Calculated properties

RhAgRb2I6 [I4/m, No. 87], non-spin-polarized / r²SCAN+rVV10 / volume 36 Å³ per atom
vanadium(V) oxide [Pbcm, No. 57] / r²SCAN+rVV10 / volume 10 Å³ per atom [experimental value: V2O5 (Pmmn): volume = 12.65 Å³/atom (diffraction)]
Sn2NaKO3 [R32, No. 155] / r2SCAN meta-GGA / volume 19 Å³ per atom
Tl2BaF4 [I4/mmm] / r2SCAN meta-GGA / volume 22 Å³ per atom
PdBa2H4 [I4/mmm, No. 139] / r2SCAN meta-GGA / volume 18 Å³ per atom
ordered K1.5Na0.5PO3F [P-3m1, No. 164] / r²SCAN+rVV10 / volume 15 Å³ per atom [experimental value: volume = 15.14 Å³/atom (diffraction)]
BaRbAs [P63/mmc, No. 194] / r²SCAN+rVV10 / volume 34 Å³ per atom
RaPdAs [P63/mmc] / r2SCAN meta-GGA / volume 28 Å³ per atom